When unstrained SnSe2 (P-3m1) is measured, the band gap is 1.23 eV (piezoreflectance and absorption). HSE06@PBE predicts that 1T-SnSe2 [P-3m1] (-0.5% biaxial strain in the (0001) plane) has a calculated energy gap of 0.94 eV.
DFT (PBEsol) predicts that LaPd5 [P6/mmm, hexagonal] has a formation energy from the elements of -0.54 eV/atom.
Experimentally, CrP (Pnma) has a volume of 12.47 Å³/atom (diffraction). SevenNet-l3i5 (machine-learned potential) gives chromium monophosphide (CrP) [I4/mmm, tetragonal] a mean atomic volume of 14.9 Å3/atom.
RPBE predicts that CdCoO2 [P-4m2, tetragonal] (remark: not the ground state) has a near-Fermi-level density of states (DOS, window half-width ≈ 0.2 eV) of 0.273 states/eV per atom, an avg. Fermi velocity vF of 1.680 10⁵ m/s, a spin polarization near the Fermi level of -85.31 % and a largest local magnetic moment (spin contribution) of 2.513 Bohr magnetons.
DFT (PBE) gives La2BiAl3S9 [Cmmm] (at 6 GPa) a near-Fermi-level density of states (DOS, window half-width ≈ 0.4 eV) of 0.109 states/eV per atom.
PET-OMat-S (machine-learned potential) gives Al3As2Sb [P3m1, trigonal] an elastic constant C44 of 30.28 GPa.
DFT (PBEsol) gives InGaAl2O6 [Cm, monoclinic] (applied [001]–[010] shear of +0.75%) a reciprocal of the direction-averaged inverse hole effective mass of 4.163 m₀, an elastic strain energy of 0.063 meV/atom and a shear stress τ of 0.249 GPa.
r²SCAN+rVV10 predicts that rhombohedral graphite (C) [R-3m] (-2% biaxial strain in the (0001) plane) has an elastic strain energy of 29.97 meV/atom and an average of the two in-plane principal stresses (tension taken as positive) of -28.52 GPa.
DFT (PBE) predicts that Co2CuAl3 [C2/m, monoclinic] (biaxially strained by -3.6% in the (001) plane, cell otherwise fixed) has a total magnetic moment per atom of 0.15 Bohr magnetons per atom.
DFT (PBEsol) gives HfAgSi2 [P4/nmm, tetragonal] a near-Fermi-level density of states (DOS, window half-width ≈ 0.2 eV) of 0.373 states/eV per atom.
HSE06 hybrid DFT predicts that a 2D slab of GeBiSbTe4 (remark: doubtful) has an ionization potential of 5.48 eV.
revPBE gives arsenic (As) [Pm-3m, cubic] a near-Fermi-level density of states (DOS, window half-width ≈ 0.2 eV) of 0.447 states/eV per atom and an avg. Fermi velocity vF of 15.61 10⁵ m/s.
DFT (PBEsol) gives monoclinic bismuth trioxide ((010) plane strained biaxially by -3%) a reciprocal of the direction-averaged inverse hole effective mass of 1.245 m₀, an elastic strain energy of 14.25 meV/atom and an average of the two in-plane principal stresses (tension taken as positive) of -4.617 GPa.
DFT (PBEsol) predicts that ScTaO4 [P-4m2] (at 4 GPa) has a lattice constant a of 3.469 angstrom, a cell parameter along the c axis of 5.095 angstrom, a mass density of 7.852 g/cm3, an average nearest-neighbor distance ⟨dNN⟩ of 2.011 angstrom and an average Sc-site bond length (8 nearest neighbors) of 2.203 angstrom.
optB88-vdW gives a 2D slab of vanadium disulfide (VS2) (at the lattice parameters of SnS2) a near-Fermi-level density of states (DOS, window half-width ≈ 0.2 eV) of 1.311 states/eV per atom, a spin polarization near the Fermi level of 96.75 % and a largest local magnetic moment (spin contribution) of 1.455 Bohr magnetons.
DFT (PBE) predicts that magnesium germanium nitride (MgGeN2) [R-3m, rhombohedral] (remark: without LO-TO splitting) has a highest-frequency Γ mode without LO–TO splitting of 641 cm-1.
DFT (PBE) predicts that Ba2Mn3As2O2 [I-4m2, tetragonal] (-1% axial strain in the [110] direction) has a near-Fermi-level density of states (DOS, window half-width ≈ 0.2 eV) of 0.385 states/eV per atom and a largest local magnetic moment (spin contribution) of 3.781 Bohr magnetons.
DFT (PBEsol) gives GaInAl2N4 [P4/mmm, tetragonal] a G_VRH of 148.2 GPa, an E_Hill of 363.2 GPa, an elastic constant C11 of 460.8 GPa, an elastic constant C12 of 52.05 GPa and an elastic constant C13 of 153.4 GPa.
PET-OMat-S (machine-learned potential) predicts that V2Nb4C3 [P-3m1] has an elastic constant C44 of 38.08 GPa, a ν (Hill average) of 0.360, a longitudinal sound speed in the polycrystalline material of 6.419 km s⁻¹, a S-wave velocity of the polycrystalline material of 3.001 km s⁻¹ and a Debye temperature from elastic constants of 425.9 K.
rev-vdW-DF2 predicts that BiMnS3 [C2/m, monoclinic] ((010) plane strained biaxially by +2.25%) has an effective mass of electrons of 0.60 m₀.
rVV10 gives Al3B5N8 [P3m1, trigonal] a near-Fermi-level density of states (DOS, window half-width ≈ 0.4 eV) of 0.179 states/eV per atom.
r2SCAN meta-GGA gives Fe3Co2Ni [P-3m1, trigonal] a total magnetic moment per atom of 2.24 Bohr magnetons per atom.
r²SCAN+rVV10 predicts that α-germanium monoselenide [Pnma, orthorhombic] (-1.5% axial strain in the [001] direction) has an elastic strain energy of 0.505 meV/atom and a tension-positive uniaxial stress of -0.354 GPa.
rev-vdW-DF2 predicts that a 2D slab of GeSb2Se4 (isotropic in-plane strain of -1.5%) (remark: doubtful) has an electron affinity χ of 5.47 eV.
MACE-MPA-0 (machine-learned potential) gives Ta4PtAl11 [C222] a compression modulus of 173 GPa.
GLLB-SC predicts that TiZrS4 [P3m1] (+1.5% uniaxial strain along [11-20], other dimensions held) (remark: doubtful) has an effective mass of electrons of 1.04 m₀.
DFT (PBE) gives Zr2V2WRe [C2/m] a mean atomic volume of 17.4 Å3/atom.
DFT (PBE) gives Ga2AlAs3 [Imm2, orthorhombic] a formation energy from the elements of -0.39 eV/atom.
revTPSS predicts that ordered Hf0.25Zr0.75Se2 [P-4m2, tetragonal] (remark: doubtful: it includes the strain energy of another functional's geometry) has a formation energy from the elements of -1.11 eV/atom.
r2SCAN meta-GGA predicts that VFeO2F2 [Pmc2_1, orthorhombic] has a total magnetic moment per atom of 0.50 Bohr magnetons per atom.
DFT (PBEsol) gives zinc-blende ZnS [F-43m, cubic] (applied [001]–[110] shear of +2.25%) an elastic strain energy of 1.490 meV/atom and a shear stress τ of 1.101 GPa.
SevenNet-0 (machine-learned potential) predicts that Al7P3As2Sb2 [R3m, rhombohedral] ((0001) plane strained biaxially by -3%) has an elastic strain energy of 17.10 meV/atom and an average of the two in-plane principal stresses (tension taken as positive) of -3.833 GPa.